DFT results

Crystal	Space group	System	Theory	Remark	Result	experiment
FePdB2	Pmc21	-	SevenNet-l3i5 (machine-learned potential)	doubtful: it relaxed to a cell whose proportions differ from the given one's by over 8%	G_Hill 36.66 GPa; Hill Young's modulus EH 104.1 GPa; VRH Poisson's ratio 0.420; vL (polycrystal) 5.813 km/s; transverse acoustic velocity vT in polycrystalline form 2.158 km/s; θD^el 342.0 K	-
CrMoN2	P-3m1	-	SevenNet-l3i5 (machine-learned potential)	-	G_Hill 117.2 GPa; Hill Young's modulus EH 308.1 GPa; single-crystal elastic constant C11 385.3 GPa; single-crystal elastic constant C12 196.9 GPa; single-crystal elastic constant C13 179.6 GPa; single-crystal elastic constant C33 675.0 GPa	-
Li2TaSbO6	R3	-	PET-OMat-S (machine-learned potential)	-	G_Hill 106.8 GPa; Hill Young's modulus EH 255.7 GPa; single-crystal elastic constant C11 257.5 GPa; single-crystal elastic constant C12 44.36 GPa; single-crystal elastic constant C13 97.33 GPa; single-crystal elastic constant C33 286.1 GPa	-
MgGeN2	P3m1	-	DFT (LDA)	-	G_Hill 78.04 GPa; Hill Young's modulus EH 198.3 GPa; single-crystal elastic constant C11 266.4 GPa; single-crystal elastic constant C12 99.90 GPa; single-crystal elastic constant C13 65.09 GPa	-
NaYZr2O6	Pmm2	-	SevenNet-l3i5 (machine-learned potential)	-	G_Hill 14.78 GPa; Hill Young's modulus EH 41.87 GPa; VRH Poisson's ratio 0.417; vL (polycrystal) 4.961 km/s; transverse acoustic velocity vT in polycrystalline form 1.875 km/s; θD^el 254.5 K	-
TaReAl10	P312	-	PET-OMat-S (machine-learned potential)	-	G_Hill 89.49 GPa; Hill Young's modulus EH 214.8 GPa; single-crystal elastic constant C11 222.4 GPa; single-crystal elastic constant C12 54.86 GPa; single-crystal elastic constant C13 69.91 GPa; single-crystal elastic constant C33 244.2 GPa	-
Mn2CoNi5	Pmmm	-	MEAM (force field)	-	G_Hill 73.00 GPa; Hill Young's modulus EH 192.8 GPa; VRH Poisson's ratio 0.320; vL (polycrystal) 5.695 km/s; transverse acoustic velocity vT in polycrystalline form 2.929 km/s; θD^el 435.5 K	-
TaNb2C3	P2/m	-	PET-OMat-S (machine-learned potential)	-	G_Hill 163.3 GPa; Hill Young's modulus EH 413.3 GPa; VRH Poisson's ratio 0.266; vL (polycrystal) 7.223 km/s; transverse acoustic velocity vT in polycrystalline form 4.080 km/s; θD^el 600.9 K	-
Cu2InGaO5	P63/mmc	-	SevenNet-l3i5 (machine-learned potential)	-	G_Hill 29.22 GPa; Hill Young's modulus EH 82.01 GPa; single-crystal elastic constant C11 176.4 GPa; single-crystal elastic constant C12 130.9 GPa; single-crystal elastic constant C13 121.8 GPa; single-crystal elastic constant C33 171.5 GPa	-
InGaAlP3	P3m1	-	GFN1-xTB (tight binding)	-	G_Hill 32.57 GPa; Hill Young's modulus EH 84.71 GPa; single-crystal elastic constant C11 117.3 GPa; single-crystal elastic constant C12 49.05 GPa; single-crystal elastic constant C13 42.35 GPa; single-crystal elastic constant C33 135.1 GPa	-
CuCo2Ni	R-3m	-	PET-OMat-S (machine-learned potential)	-	G_Hill 80.57 GPa; Hill Young's modulus EH 211.2 GPa; single-crystal elastic constant C11 331.9 GPa; single-crystal elastic constant C12 140.1 GPa; single-crystal elastic constant C13 98.38 GPa; single-crystal elastic constant C33 337.6 GPa	-
Si-XII	-	-	MACE-MPA-0 (machine-learned potential)	doubtful: this method may have relaxed the cell to another structure than the given one	G_Hill 49.96 GPa; Hill Young's modulus EH 120.0 GPa; energy with respect to the hexagonal diamond structure 142.5 meV/atom; VRH Poisson's ratio 0.201; Vickers hardness (empirical model) 7.544 GPa; vL (polycrystal) 7.257 km/s	Si (Fd-3m): shear modulus 64.1 GPa, Knoop hardness 10.79 GPa (298 K), longitudinal speed of sound 9101 m/s; Si (diamond, Fd-3m): Poisson's ratio 0.22 (single crystal); Si (phase not stated): Young's modulus 160 GPa (membrane material)
Fe2Co5Ni	P4/mmm	-	EAM (force field)	-	G_Hill 53.72 GPa; Hill Young's modulus EH 145.1 GPa; single-crystal elastic constant C11 266.0 GPa; single-crystal elastic constant C12 70.58 GPa; single-crystal elastic constant C13 150.2 GPa; single-crystal elastic constant C33 180.8 GPa	-
wurtzite CdS	-	-	DFT (PBEsol)	-	G_Hill 15.71 GPa; Hill Young's modulus EH 43.31 GPa; single-crystal elastic constant C11 82.23 GPa; single-crystal elastic constant C12 51.70 GPa; single-crystal elastic constant C13 44.73 GPa	shear modulus 15 GPa, Young's modulus 45 GPa, C11 84.31 GPa (hexagonal, single crystal, 298 K), C12 53.2 GPa (hexagonal, single crystal, constant electric field), C13 51 GPa
Ag4AlGa3O8	P-3m1	-	MACE-MPA-0 (machine-learned potential)	-	G_Hill 58.72 GPa; Hill Young's modulus EH 155.0 GPa; single-crystal elastic constant C11 229.7 GPa; single-crystal elastic constant C12 84.90 GPa; single-crystal elastic constant C13 67.61 GPa; single-crystal elastic constant C33 425.2 GPa	-
Li2BiSbO6	R3	-	PET-MAD-S 1.6+D3(BJ) (machine-learned potential)	-	G_Hill 88.35 GPa; Hill Young's modulus EH 216.1 GPa; single-crystal elastic constant C11 236.2 GPa; single-crystal elastic constant C12 57.46 GPa; single-crystal elastic constant C13 86.53 GPa; single-crystal elastic constant C33 239.3 GPa	-
AuPO2	R-3m	-	PET-OMat-S (machine-learned potential)	-	G_Hill 29.01 GPa; Hill Young's modulus EH 80.12 GPa; single-crystal elastic constant C11 131.2 GPa; single-crystal elastic constant C12 68.21 GPa; single-crystal elastic constant C13 113.9 GPa; single-crystal elastic constant C33 278.3 GPa	-
Ga6PAs4Sb	R3	-	PET-OMAD-S (machine-learned potential)	-	G_Hill 35.96 GPa; Hill Young's modulus EH 90.34 GPa; single-crystal elastic constant C11 115.0 GPa; single-crystal elastic constant C12 43.53 GPa; single-crystal elastic constant C13 26.07 GPa; single-crystal elastic constant C33 133.9 GPa	-
CoAl	Pm-3m	at the lattice parameters of IrAl	MACE-MPA-0 (machine-learned potential)	-	G_Hill 64.30 GPa; Hill Young's modulus EH 148.2 GPa; single-crystal elastic constant C11 135.7 GPa; single-crystal elastic constant C12 38.69 GPa; single-crystal elastic constant C44 77.64 GPa; VRH Poisson's ratio 0.152	unstrained CoAl (B2, Pm-3m): Young's modulus 294 GPa
TiPtNi	Imm2	-	PET-OMat-S (machine-learned potential)	-	G_Hill 61.05 GPa; Hill Young's modulus EH 165.3 GPa; VRH Poisson's ratio 0.354; vL (polycrystal) 4.754 km/s; transverse acoustic velocity vT in polycrystalline form 2.261 km/s; θD^el 314.3 K	-
Nb4VN5	P-6m2	-	PET-OMat-S (machine-learned potential)	-	G_Hill 204.9 GPa; Hill Young's modulus EH 505.3 GPa; single-crystal elastic constant C11 575.1 GPa; single-crystal elastic constant C12 172.4 GPa; single-crystal elastic constant C13 157.2 GPa; single-crystal elastic constant C33 726.5 GPa	-
sulvanite-type Cu3TaS4	P-43m	at the lattice parameters of Cu3TaSe4	r2SCAN+rVV10	-	G_Hill 23.50 GPa; Hill Young's modulus EH 55.78 GPa; single-crystal elastic constant C11 76.53 GPa; single-crystal elastic constant C12 6.23 GPa; single-crystal elastic constant C44 17.86 GPa	-
B2 TiZn	-	-	DFT (PBE)	-	G_Hill 43.47 GPa; Hill Young's modulus EH 115.1 GPa; single-crystal elastic constant C11 125.3 GPa; single-crystal elastic constant C12 100.5 GPa; single-crystal elastic constant C44 93.66 GPa; VRH Poisson's ratio 0.324	-
AgAsS2	R-3m	-	MACE-MPA-0 (machine-learned potential)	-	G_Hill 21.62 GPa; Hill Young's modulus EH 58.75 GPa; single-crystal elastic constant C11 116.7 GPa; single-crystal elastic constant C12 49.84 GPa; single-crystal elastic constant C13 53.22 GPa; single-crystal elastic constant C33 84.63 GPa	-